Computed values

Q: What does GGA-PBEsol give for BeMg3N2O (P4/mmm, tetragonal) (remark: without LO-TO splitting)?
A: The highest optical phonon frequency at Γ is 1282 cm-1.

Task: estimate the HSE06 hybrid DFT result for Ga3NiZr2 (R-3m, rhombohedral).
Answer: atomic volume 16.2 Å³ per atom

Task: estimate the evGW0@r2SCAN result for Mg3BeTeS3 (R3m, rhombohedral).
Answer: calculated E_g (direct) 3.625 eV

Q: What does PET-OMAD-S (machine-learned potential) give for Al2GaScN4 (Cmmm, orthorhombic)?
A: The lowest ω_opt(Γ) (< 0 if imaginary) is 189.3 cm-1.

Q: What does GGA-PBEsol give for PdRhO2 delafossite (-3% uniaxial strain along [11-20], other dimensions held)?
A: The lowest ω_opt(Γ) (< 0 if imaginary) is 144.7 cm-1.

Q: What does PET-OMAD-S (machine-learned potential) give for CdBe4S5 (I-4m2, tetragonal)?
A: The Voigt–Reuss–Hill shear modulus is 46.69 GPa, the E_VRH is 118.4 GPa, the C11 is 156.1 GPa, the C12 is 30.82 GPa, the C13 is 62.72 GPa and the C33 is 142.3 GPa.

Q: What does TASK give for Al4P2AsSb (R3m, rhombohedral)?
A: The hole effective mass (harmonic mean over directions) is 0.298 m_e.

Task: estimate the GGA-PBEsol result for InCu (P6_3/mmc, hexagonal) (-1.5% uniaxial strain along [1-100]) (remark: doubtful: the k-mesh, or the interpolation on it, may be too coarse; without LO-TO splitting).
Answer: highest optical phonon frequency at Γ 243 cm-1

Task: estimate the DFT-LDA result for ZnCaSe2 (R-3m, rhombohedral).
Answer: lowest ω_opt(Γ) (< 0 if imaginary) 84.57 cm-1

Q: What does HSE06 hybrid DFT give for zinc peroxide (Pa-3, cubic)?
A: The calculated electronic band gap is 4.46 eV.
In experiments on ZnO2 (Pa-3), the band gap is 4.6 eV (nanostructure, optical absorption).

Q: What does HSE06 hybrid DFT give for chalcopyrite zinc silicon arsenide (I-42d, tetragonal)?
A: The calculated E_g (direct) is 1.769 eV.
When it is measured, the smallest direct gap is 2.12 eV (300 K, reflectance spectra).

Q: What does r2SCAN meta-GGA give for Pt2FeMg (P4/mmm, tetragonal) (+1% biaxial strain in the (001) plane, other dimensions held)?
A: The net spin moment is 0.95 Bohr magnetons per atom.